First-principles data

| Formula | Space group | System | Theory | Remark | Result | expt. |
|---|---|---|---|---|---|---|
| bct Sn | I4/mmm | (001) surface, 21.9 Å film | WC | - | density of states within about 0.2 eV of the Fermi level 0.516 states/eV per atom | - |
| Ti2RhSi2(1 0 0) | P4/mbm, no. 127 | d_slab = 12.2 Å | r²SCAN | - | surface energy 2.35 J/m² | - |
| In | I4/mmm | Hg substituting for In, 1 in 32 | HSE | - | substitution energy 0.01 eV | - |
| Nb2WTiC4(11-20) | R3m, no. 160 | d_slab = 6.2 Å | HSE | - | theoretical band gap 0.00 eV | - |
| BaH4O2Br2(0 0 1) | C2/c, no. 15 | d_slab = 11.4 Å | GGA-PBEsol | - | surface energy 0.20 J/m² | - |
| perovskite potassium nickel trifluoride | Pm-3m, no. 221 | neutral V_Ni, supercell of 40 atoms | vdW-DF2 | - | net spin moment of the cell 0.006 μB; largest spin moment on one atom 1.598 μB | - |
| calcium hydride iodide | P4/nmm, no. 129 | ultrathin sheet, 1 ML | PBEsol+D3(BJ) | - | theoretical band gap 3.86 eV | - |
| Fe7Co | I4/mmm | (100) surface, 7.9 Å film | r²SCAN | - | mean distance to the nearest neighbour 2.425 Å; distance between the film's outermost nuclei 6.200 Å; shortest distance between two atoms 2.367 Å | - |
| Y2VO5 | C2/c, no. 15 | Cr_V, 1-in-4 replacement | HSE | - | theoretical widest gap near the Fermi level 2.750 eV; theoretical gap between filled and empty levels 2.750 eV; net spin moment of the cell 5 μB; largest spin moment on one atom 1.621 μB | - |
| Nb2Al3(1 1 0) | C2/m, no. 12 | d_slab = 9.7 Å | GGA-PBEsol | - | density of states within about 0.2 eV of the Fermi level 0.625 states/eV per atom | - |
| La2Sb(0 0 1) | Pnma, no. 62 | d_slab = 15.7 Å | HSE12 | doubtful: it includes the strain energy of another functional's geometry | surface energy 0.84 J/m² | - |
| V2IrC | R3m, no. 160 | - | EV93 | - | density of states within about 0.2 eV of the Fermi level 0.570 states/eV per atom; mean Fermi velocity 2.982 10⁵ m/s | - |
| B8 magnesium telluride | - | As_Te, 1-in-24 replacement | r²SCAN | - | substitution energy 1.73 eV | - |
| rock-salt YSe | Fm-3m | - | r²SCAN | - | density of states within about 0.4 eV of the Fermi level 0.451 states/eV per atom | - |
| ordered Cd0.5Zn0.5Se | R3m, no. 160 | neutral Cd_Zn (site 1 of 2), supercell of 32 atoms | GGA-PBEsol | - | theoretical widest gap near the Fermi level 0.610 eV; theoretical gap between filled and empty levels 0.610 eV | undoped Cd0.5Zn0.5Se (alloy, F-43m): band gap 2.1 eV (experimental value quoted from Adachi's 2009 compilation) |
| Rh2Cu5(1 1 0) | C2/c, no. 15 | d_slab = 8.3 Å | WC | doubtful: it includes the strain energy of another functional's geometry | surface energy 2.14 J/m² | - |
| MgZn5O6 | Pm, no. 6 | Cu_Zn (site 3 of 5), 1-in-10 replacement | DD-RSH-CAM | - | theoretical gap between filled and empty levels 4.238 eV; net spin moment of the cell 1 μB; largest spin moment on one atom 0.908 μB | - |
| Pd3In | Pm-3m, no. 221 | Mo_In, 1-in-8 replacement | SCAN | - | density of states within about 0.4 eV of the Fermi level 0.583 states/eV per atom | - |
| LiIrGa2 | Fm-3m | - | LDA | - | density of states within about 0.4 eV of the Fermi level 0.407 states/eV per atom | - |
| SrTl2AsP | P1 | - | r²SCAN | - | formation energy -0.50 eV per atom | - |
| SrPtCuAs2 | P4/nmm | (100) surface, 4.3 Å film | r²SCAN+SOC | doubtful: it includes the strain energy of another functional's geometry | surface energy 0.75 J/m² | - |
| Y2Se3 | C2/m | neutral Y vacancy (site 2 of 3), 30-atom cell, Se-rich | WC | doubtful: it includes the strain energy of another functional's geometry | formation energy 2.98 eV | - |
| MAX-phase V2GaC | - | Sb_Ga, 1-in-8 replacement | MGGAC | - | density of states within about 0.4 eV of the Fermi level 0.578 states/eV per atom | - |
| Ti3Ni3GeSi2 | P-62m, no. 189 | - | r²SCAN | - | formation energy -0.77 eV per atom | - |
| InCu3Ga4O8 | Pmm2, no. 25 | neutral V_Ga (site 1 of 2), supercell of 32 atoms | vdW-DF-cx | doubtful | net spin moment of the cell 0.246 μB; largest spin moment on one atom 0.071 μB | - |
| D03 Fe3Ge | - | Mo_Fe (next to 4 Fe and 4 Ge), 1-in-24 replacement | r²SCAN+rVV10 | doubtful: it includes the strain energy of another functional's geometry | substitution energy 0.38 eV | - |
| RbLi2F3 | I4/mmm | (100) surface, 3.9 Å film | WC | doubtful: it includes the strain energy of another functional's geometry | surface energy 0.38 J/m² | - |
| IrAsTe(0 0 1) | P2_1/c, no. 14 | d_slab = 6.2 Å | TM | doubtful: it includes the strain energy of another functional's geometry | surface energy 1.04 J/m² | - |
| CaCuAs | P31m, no. 157 | Ni_Cu, 1-in-9 replacement | LDA | doubtful: it includes the strain energy of another functional's geometry | substitution energy 0.51 eV | - |
| Sn4GeS4Se6 | Cm, no. 8 | - | HSE06+D3(BJ) | doubtful: it includes the strain energy of another functional's geometry | formation energy -0.44 eV per atom | - |
| Ga8P5As3 | P3m1 | - | r²SCAN | - | lattice constant a 3.898 Å; lattice constant c 25.72 Å | - |
| Sc3SnO(1 0 1) | P4/mbm, no. 127 | d_slab = 12.7 Å | r²SCAN | - | theoretical band gap 0.00 eV | - |